DFT results

| Formula | Space group | Case | Method | Atomic volume [Å^3/atom] | measured |
|---|---|---|---|---|---|
| Ta10MoW | C2/m | +0.75% biaxial strain in the (001) plane | EAM (force field) | 17.7 | - |
| Pt3Cd2 | P-3m1 | - | hybrid DFT (HSE06) | 16.6 | - |
| In6AlSb7 | R3m | - | DFT (r2SCAN) | 34.4 | - |
| BaCdGa2Al | I-4m2 | - | PET-MAD-S 1.6 (machine-learned potential) | 23.7 | - |
| scheelite-type CaMoO4 | - | - | DFT (LDA) | 12.3 | volume = 12.98 Å³/atom (diffraction) |
| HfTi2AlB | P4/mmm | - | MS-B86bl | 16.7 | - |
| Nb4C3 | C2/m | - | DFT (r2SCAN) | 12.6 | - |
| MoWGe4 | Cmmm | at 9 GPa | PET-OMat-S (machine-learned potential) | 14.6 | - |
| BaIn2Ga2 | I4/mmm | at 6 GPa | DFT (r2SCAN) | 23.4 | - |
| CsKNaSb | P-3m1 | -1.5% uniaxial strain along [11-20] | DFT-PBEsol | 39.9 | - |
| Hf2TiSe6 | R-3 | +3% biaxial strain in the (0001) plane | HSE06+D3(BJ) | 23.7 | - |
| V2In | I4/mmm | -2% biaxial strain in the (001) plane | N12 | 15.4 | - |